hexagonal BaGaGe in P-6m2 by r²SCAN+rVV10 => heat of formation -0.7 eV/atom
orthorhombic UO2Cl2 in Pnma by r2SCAN => crystal density 5.25 g cm⁻³, signed distance to the hull of all other phases (positive above) -86 meV/atom, E_coh 5.37 eV/atom [experimental value: density 5.43 g/cm³]
K2NiF5 in P4/mmm by PET-OMat, harmonic (on a structure that the potential relaxed and DFT didn't) => lowest Γ-point optical phonon frequency from a machine-learned potential (negative if imaginary) 83 cm-1, MLIP highest zone-center phonon frequency without the non-analytical correction 559 cm-1, lowest vibrational wavenumber among modes that double the unit cell (machine-learned force field, negative when imaginary) 15 cm-1, wavenumber of the largest imaginary mode from a machine-learned force field (written as negative, 0 if absent) 0 cm-1, upper limit of the phonon spectrum predicted by an ML potential 593 cm-1, average phonon frequency from a machine-learning interatomic potential 232 cm-1
GeNBr in Pca21 by r²SCAN+D4 => crystal density 4.35 g cm⁻³, signed distance to the hull of all other phases (positive above) 4 meV/atom
hexagonal Tb2TaB6 in P6/mmm by PBE => crystal density 9.46 g cm⁻³, signed distance to the hull of all other phases (positive above) -12 meV/atom, density of states at the Fermi level 0.23 per eV per atom
hexagonal NaBaSb in P-62m by DD-r²SCANH with spin-orbit coupling => calculated electronic band gap 1.5 eV
vacancy-ordered double perovskite Cs2TeBr6 in Fm-3m by PBE => V/N 40 Å³/atom [experimental value: volume 35.85 Å³/atom (diffraction)]
tetragonal Hg2SnSe4 in I-42m by r²SCAN+rVV10 => crystal density 6.85 g cm⁻³, E_coh 2.56 eV/atom [experimental value: Hg2SnSe4 (thiogallate (defect chalcopyrite), I-4): density 7.13 g/cm³ (calculated from lattice parameters, X-ray)]
tetragonal YCr2Si2C in P4/mmm, spin-restricted by r2SCAN => V/N 13 Å³/atom
pabstite (BaSnSi3O9) by r2SCAN => calculated electronic band gap 4.7 eV
tetragonal Ba2SrInO in P4/mmm by r²SCAN+rVV10 => crystal density 5.26 g cm⁻³, signed distance to the hull of all other phases (positive above) 37 meV/atom, E_coh 3.82 eV/atom, density of states at the Fermi level 0.72 per eV per atom
trigonal Ag2SnAs2O6 in P-3m1 by r2SCAN => V/N 14 Å³/atom
Cu2Sb in Fm-3m by r²SCAN+rVV10 => net magnetic moment μ 0.0 μB/atom
triclinic KCrVO6 in P-1 by r²SCAN+rVV10 => shear modulus G 17 GPa, tensile modulus 44 GPa
orthorhombic NaZnN in Pmn21 by r2SCAN => net magnetic moment μ 0.0 μB/atom
tetragonal MgAu2Sn3 in P-4m2 by r2SCAN => net magnetic moment μ 0.0 μB/atom